Calculated properties

Crystal & Symmetry & Case & Theory & Remark & Result & experiment \\
\hline
WMo2Se2Te4 & P-6m2, hexagonal & - & DFT-HSE06 & doubtful: it includes the strain energy of another functional's geometry & formation energy from the elements -0.40 eV/atom & - \\
KInS2 & R-3m, rhombohedral & - & SOGGA & - & volume 23.3 Å^3/atom & KInS2 (C2/c): volume = 27.91 Å³/atom (diffraction) \\
SiO2 & R32, rhombohedral & 5 GPa & DFT-HSE06 & - & volume 14.8 Å^3/atom & SiO2 (P3221) at ambient pressure: volume = 13.03 Å³/atom (diffraction) \\
Ga2Al5P7 & Imm2, orthorhombic & - & DFT-r2SCAN & - & volume 20.5 Å^3/atom & - \\
Sc2CdO4 & R3m, rhombohedral & - & SCAN & doubtful: it includes the strain energy of another functional's geometry & formation energy from the elements -3.04 eV/atom & - \\
Ti8CuAgZn2 & I4/mmm & - & WC & - & density of states within about 0.4 eV of the Fermi energy 0.869 states/eV per atom & - \\
RbLi2BiBr3Cl3 & P1, triclinic & - & GW (G₀W₀@r²SCAN) & - & calculated direct band gap 5.790 eV & - \\
TiVInC & P-6m2, hexagonal & - & PBEsol+DMFT & - & largest screened d-shell local moment in the paramagnetic phase 0.298 μ_B; instantaneous d-shell moment (maximum over sites) 1.839 μ_B; ratio of the quasiparticle effective mass to the band mass 1.267 & - \\
spinel MgSc2Se4 & Fd-3m, cubic & - & DFT-r2SCAN & without LO-TO splitting & highest phonon wavenumber at q = 0 (without LO–TO splitting) 299 cm⁻¹ & - \\
Zr2TiZn & P4/mmm, tetragonal & - & DFT-HSE06 & - & elastic Debye temperature θD 302.0 K & - \\
GaRhF6 & R-3 & on the lattice of InRhF6 & DFT-r2SCAN & without LO-TO splitting & highest phonon wavenumber at q = 0 (without LO–TO splitting) 615 cm⁻¹ & - \\
MgHf4InN2 & P-6m2, hexagonal & - & rVV10 & - & density of states within about 0.2 eV of the Fermi energy 0.420 states/eV per atom & - \\